In2Rh [Fm-3m, #225]
functional: PBEsol
C44: 32.34 GPa
ν_H: 0.366
polycrystalline longitudinal sound velocity: 4.125 km s⁻¹
S-wave velocity of the polycrystalline material: 1.895 km s⁻¹
elastic-constant Debye temperature T_D: 231.4 K

Zn3V [P63/mmc, #194]
functional: LDA+SOC
density of electronic states g(E) within roughly 0.2 eV on either side of the Fermi level: 0.677 states/eV per atom
max. atomic spin moment m_s: 0.619 μ_B
largest absolute orbital contribution to an atom's magnetic moment: 0.007 μ_B

PdTe5 [P2/m, #10], [100], [010] shear strain component = +1.8%
functional: r²SCAN
density of electronic states g(E) within roughly 0.2 eV on either side of the Fermi level: 0.375 states/eV per atom
strain-induced change in total energy: 0.584 meV per atom
shear component of the stress tensor: 0.385 GPa

AuRbCsBr [F-43m, #216]
functional: PET-MAD-S 1.6+D3(BJ) (machine-learned potential)
cell volume per atom: 37 Å3/atom

MnAgZnIn [P4mm], -2.25% uniaxial strain along [110]
functional: AM05
net magnetic moment μ: 0.7 Bohr magnetons per atom

NiBa3O4 [I4/mmm, #139]
functional: PET-MAD-S 1.6 (machine-learned potential)
cell volume per atom: 17 Å3/atom

CsF2 [I4/mmm, #139]
functional: HISS
cell volume per atom: 21 Å3/atom

wurtzite gallium phosphide, (10-10) biaxial strain, ε = +0.75%
functional: PBEsol
remark: without LO-TO splitting
highest Γ-point phonon frequency: 359 cm^-1
observed: unstrained GaP (zinc blende, F-43m): highest zone-centre phonon = 367 cm⁻¹ (Raman spectroscopy)

Al2AgMgSr [Imm2, #44]
functional: TPSS
E_form: -0.2 eV/atom

CsLi2TeCl [I4mm]
functional: r²SCAN
conduction-band effective mass: 0.45 mₑ

MgInAlTe4 [I-4]
functional: PET-MAD-S 1.6 (machine-learned potential)
E_form: -0.7 eV/atom

Pd5Mn [Cmmm, #65]
functional: HSE03
density of electronic states g(E) within roughly 0.2 eV on either side of the Fermi level: 0.449 states/eV per atom
DOS spin polarization near E_F: -48.56 %
max. atomic spin moment m_s: 4.447 μ_B